Computed values

hexagonal molybdenum rhenium sulfide (Mo3ReS8) in No. 187, at 1.5 GPa by PBE+D3(BJ) -> electronic density of states near the Fermi level (within about 0.4 eV) 0.248 states/eV per atom
tetragonal ordered SrHf0.5Ti0.5O3 in No. 87 by DFT (PBEsol) -> lowest optical phonon frequency at Γ (imaginary shown as negative) -26.42 cm⁻¹, average high-frequency dielectric constant 5.251, static refractive index n(0) averaged over directions 2.292, optical birefringence (extraordinary minus ordinary) 0.020
tetragonal intermetallic MnFeCo3Ni3 in No. 115, at 12 GPa by vdW-DF -> magnetization M 1.28 Bohr magnetons per atom
tetragonal sodium mercury scandium telluride (NaHgSc2Te4) in No. 123 by DFT (PBE) (remark: without LO-TO splitting) -> highest Γ-point phonon frequency 209 cm⁻¹
trigonal ordered Si0.5Sn0.5 in No. 156, -1.5% biaxial strain in the (0001) plane by DFT (LDA) -> CBM effective mass 0.18 mₑ
monoclinic ordered GeS0.25Se0.75 in No. 6, +1.2% biaxial strain in the (001) plane by rev-vdW-DF2 -> CBM effective mass 0.26 mₑ
GeSb2STe3, sheet, +3% uniaxial strain in its plane, at right angles to a shortest lattice vector, other dimensions held by DFT (PBE) (remark: doubtful) -> ionization potential 5.06 eV
Heusler InCu2Lu in No. 225 by SevenNet-0 (machine-learned potential) -> V/N 17.6 Å³/atom [observed: volume = 17.24 Å³/atom (diffraction)]